Calculations on Al1 Ca3 O1 in Pm-3m (ε_[110] = -0.5%, uniaxial) with MACE-MPA-0 (machine-learned potential) yield an elastic strain energy of 0.141 meV atom⁻¹ and a longitudinal stress in uniaxial tension (+) or compression (−) of -0.387 GPa. With RS-DDH, we obtain for Cd4 Se5 Te1 Zn2 in Cm a theoretical Eg of 1.7 eV. Calculations on Sn3S5Te in Cm (on the lattice of W3S5Te) with rVV10 yield a N(E) within ~0.2 eV of EF of 0.340 states/eV per atom. With PET-OMat-S (machine-learned potential), we obtain for ordered In0.25Al0.75As0.75Sb0.25 in P3m1 a V/N of 27 Å3/atom. Calculations on RhPd in I41/amd with HSE06 yield a N(E) within ~0.2 eV of EF of 1.022 states/eV per atom and an average vF of 4.045 10⁵ m/s. Calculations on C4 Hf1 Nb3 in Pm-3m with SevenNet-0 (machine-learned potential) yield a frequency of the lowest Γ-point optical mode (negative values denote imaginary frequencies) of 91.91 cm^-1. Calculations on Ga2 Na2 O1 Se3 in C2 (ε_[010] = +1%, uniaxial) with PET-OMat-S (machine-learned potential) yield a V/N of 23 Å3/atom. With HSE06, we obtain for ordered Nb0.4Ta0.6 in C2/m (at the lattice parameters of Nb2Mo3) a N(E) within ~0.2 eV of EF of 0.992 states/eV per atom. Calculations on Ca3Mg in P-6m2 with r²SCAN (remark: doubtful) yield an average vF of 3.327 10⁵ m/s. With r²SCAN, we obtain for Hf1 Ni1 Y1 in P4/nmm an E_form of -0.3 eV per atom. Calculations on Nb3VZn2C2 in P3m1 with r²SCAN yield a V/N of 14 Å3/atom. Calculations on ordered CdS0.4Se0.2Te0.4 in R3m with PET-OMat-S (machine-learned potential) yield a V/N of 31 Å3/atom. Calculations on Cu1 Ge1 In1 Se1 Te3 in P1 with HSE06 yield an electron band mass of 0.29 m_e. Calculations on TeO2 (tellurium dioxide) in P4_2/mbc with r2SCAN+D4 yield an E_form of -1.1 eV per atom. In experiments on TeO2 (P41212), the formation enthalpy is -77.69 kcal/mol (298 K). With rVV10, we obtain for Br1 I2 Sc1 in Cm (remark: doubtful) a harmonic mean of the directional hole effective masses of 1.889 m_e. With PBEsol, we obtain for Nb2 Ta1 Zr1 in Fm-3m a V/N of 18 Å3/atom. Calculations on Cu1 Ge2 La1 Ni1 in I-4m2 with HSE06 (remark: doubtful: it includes the strain energy of another functional's geometry) yield an E_form of -0.7 eV per atom. Calculations on Na2RuO2Cl4 in I4/mmm with MACE-MPA-0 (machine-learned potential) yield a frequency of the lowest Γ-point optical mode (negative values denote imaginary frequencies) of -67.55 cm^-1. Calculations on ordered Sn0.5Ge0.25Si0.25O2 in Imm2 with HSE06 (remark: doubtful: it includes the strain energy of another functional's geometry) yield an E_form of -1.9 eV per atom. Calculations on MoCu in Pmma with LDA yield a N(E) within ~0.2 eV of EF of 0.725 states/eV per atom and an average vF of 3.839 10⁵ m/s. With SCAN, we obtain for B2 Ca1 Ru3 in P6/mmm (remark: doubtful: it includes the strain energy of another functional's geometry) an E_form of -0.3 eV per atom. With TM, we obtain for Cs1 P1 S1 Se2 in Immm a theoretical Eg of 1.3 eV. Calculations on ordered Al0.75Ga0.25O in P1 with PBEsol yield a harmonic mean of the directional hole effective masses of 1.399 m_e, a Hill shear modulus of 41.29 GPa, an isotropic Young's modulus in the Voigt–Reuss–Hill (VRH) scheme of 108.5 GPa, an ω_max(Γ) of the simulation cell of 731.8 cm^-1, an alloy formation enthalpy from the Imm2 parent compounds GaO and AlO of -24.69 meV atom⁻¹ and a Poisson's ratio from the Hill-averaged bulk and shear moduli of 0.314. With HSE06, we obtain for ordered PbTi0.5Hf0.5O3 in P4mm a theoretical minimum direct band gap of 3.423 eV. With r2SCAN+rVV10, we obtain for ordered SnS0.5Se1.25Te0.25 in P3m1 a N(E) within ~0.4 eV of EF of 0.149 states/eV per atom. With HSE06+D3(BJ), we obtain for Al2Se3 (aluminum selenide) in Cm a V/N of 22 Å3/atom. Measurements on Al2Se3 (Cc) find a volume of 24.63 Å³/atom (diffraction). With PET-OMat-S (machine-learned potential), we obtain for Co4 Ni1 Pd1 Sc6 in I4/mmm an E_form of -0.5 eV per atom. Calculations on ordered AlSeBr0.25Cl0.25I0.5 in P1 with MACE-MPA-0+D3(BJ) (machine-learned potential) yield a frequency of the lowest Γ-point optical mode (negative values denote imaginary frequencies) of 37.71 cm^-1. With AM05, we obtain for S2 Sc3 in R-3m ([11-20], [0001] shear strain component = +6.75%) a theoretical Eg of 0.0 eV. Calculations on Al2 Au4 Bi1 Sb2 Sn3 in I-42m with LDA yield a theoretical Eg of 0.0 eV. Calculations on Ge2 O6 Sn1 in Ima2 with LDA yield a theoretical minimum direct band gap of 2.258 eV. With PET-MAD-S 1.6 (machine-learned potential), we obtain for C3 Ge1 Mo1 Ti1 in P3m1 a V/N of 13 Å3/atom.